Calculated properties

tellurium-I, +1.5% (10-10) biaxial strain / revPBE+D3(BJ) / mean atomic volume 31.1 Å³ per atom; vs experiment: unstrained Te (P3221): volume = 33.77 Å³/atom (diffraction)
ordered In<sub>0.625</sub>Al<sub>0.375</sub>N (C2/m, No. 12), -0.5% (010) biaxial strain / DFT-PBEsol / computed energy gap 1.21 eV
Al11 Ti3 W2 (P4mm, No. 99) / PET-OMat-S (machine-learned potential) / mean atomic volume 15.6 Å³ per atom
Cu1 Os1 Zr2 (P4/mmm, No. 123), +1.6% uniaxial strain parallel to [110] / SevenNet-l3i5 (machine-learned potential) / energy difference ΔE with respect to the unstrained lattice 1.593 meV atom⁻¹ / σ<sub>uniaxial</sub> (tensile > 0) 1.788 GPa
tungsten ditelluride (WTe<sub>2</sub>), sheet, in-plane ε<sub>xx</sub> = ε<sub>yy</sub> = +1.6% / DFT-PBE / E<sub>vac</sub> − E<sub>VBM</sub> 4.77 eV
silica (SiO<sub>2</sub>) (C2/c, No. 15), +3% [001] uniaxial strain, lateral dimensions fixed / DFT-PBE / mean NN distance 1.624 Å / minimum distance from O to its nearest neighbors 1.621 Å / maximum first-shell O–neighbour separation r<sub>max</sub> 1.628 Å
O6 Pb1 Sr1 Ti2 (I-42m, No. 121), +0.75% (110) biaxial strain / SevenNet-0 (machine-learned potential) / mean atomic volume 12.6 Å³ per atom
Ag1 Li1 S6 Ta2 (Cmmm, No. 65), at p = 6 GPa / rev-vdW-DF2 / DOS near E<sub>F</sub> (about ±0.2 eV) 0.208 states/eV per atom
β-silicon carbide / LAK (remark: doubtful: it includes the strain energy of another functional's geometry) / relative total energy (R3m phase taken as zero) -0.51 meV atom⁻¹
indium nitride (InN) (F-43m, No. 216), -3% (001) biaxial strain, out-of-plane dimension fixed / PBE+D3(BJ) / computed energy gap 0.00 eV; vs experiment: unstrained InN (zincblende, F-43m): band gap = 0.61 eV (direct)
Li2 N2 Th1 (P-3, No. 147) / DFT-PBEsol (remark: without LO-TO splitting) / top zone-centre optical mode 560 1/cm
Br1 Hg1 I1 (P-4m2, No. 115) / PBE+D3(BJ) / B<sub>0</sub> 15 GPa
zinc-blende CdTe (F-43m), +3% biaxial strain in the (111) plane / DFT-PBE / lowest ω<sub>opt</sub>(Γ) (< 0 if imaginary) 119.0 1/cm
Hf1 N3 Ta2 (P-3m1, No. 164), same cell size and shape as HfZr<sub>2</sub>N<sub>3</sub> / DFT-r2SCAN / computed energy gap 0.00 eV
Cd5 Hg1 S5 Se1 (P3m1, No. 156), at p = 0.5 GPa / r2SCAN+rVV10 / mean atomic volume 25.5 Å³ per atom
zirconium carbide (ZrC) (R3m, No. 160) / DFT-PBE (remark: without LO-TO splitting) / top zone-centre optical mode 630 1/cm